DFT results

With PBEsol+D3(BJ), we obtain for In3Al2N5 (C2/m) (remark: doubtful: it includes the strain energy of another functional's geometry) a formation enthalpy of -0.62 eV per atom.
Calculations on Zr4CuIn3 (P4/mmm) with r²SCAN yield a crystallographic density D_x of 7.752 g cm⁻³, an average distance from each atom to its closest neighbor of 3.016 Å, a lattice parameter along the a axis of 3.128 Å, a c-axis lattice parameter of 16.92 Å and a mean distance between the copper site and the 12 closest atoms of 2.934 Å.
Calculations on C10H9BrClNO2 (P21, #4) (at 8 GPa) with r2SCAN+D3(BJ) yield a calculated band gap of 3.77 eV.
With SevenNet-l3i5 (machine-learned potential), we obtain for Ni4Pd4Fe (C2/m, #12) (-2% isotropic strain within the (100) plane) a mean atomic volume of 12.8 Å³ per atom.
Calculations on TlPb2F5 (I4/mmm) with rev-vdW-DF2 yield a bulk elastic modulus of 31 GPa.
With PBEsol, we obtain for nickel germanide (P213, #198) a mean atomic volume of 12.6 Å³ per atom. Experiment gives NiGe (Pnma) a volume of 13.40 Å³/atom (diffraction).
With r2SCAN+D3(BJ), we obtain for scandium thiophosphate (P-1, #2) (-0.75% isotropic strain within the (001) plane) an effective mass of electrons of 0.99 mₑ.
With HSE06@PBE, we obtain for Ga5P3As2 (C2, #5) a calculated direct band gap of 2.094 eV. Experimentally, GaP0.6As0.4 (alloy, F-43m) has a smallest direct gap of 2.16 eV (polycrystal, 1e+17 carriers per cm³, 300 K, electroreflectance).
Calculations on Sc2BeSiN4 (I-42m, #121) with RPA@r2SCAN yield a formation enthalpy of -1.26 eV per atom.
With r²SCAN, we obtain for RuW5Mo6 (Immm, #71) a formation enthalpy of 0.06 eV per atom.
With PBEsol, we obtain for Ni3O (P6322) a crystallographic density D_x of 8.034 g cm⁻³, an average distance from each atom to its closest neighbor of 1.930 Å, a lattice parameter along the a axis of 4.685 Å, a c-axis lattice parameter of 4.177 Å and a mean distance between the oxygen site and the 6 closest atoms of 1.930 Å.
With HSE06, we obtain for Al3RuHf2 (P63/mmc, #194) an average DOS within approximately ±0.4 eV of the Fermi level of 0.540 states/eV per atom, a G_VRH of 91.48 GPa, an isotropic Young's modulus in the Voigt–Reuss–Hill (VRH) scheme of 229.4 GPa, a C11 of 248.6 GPa, a C12 of 112.5 GPa and a C13 of 93.30 GPa.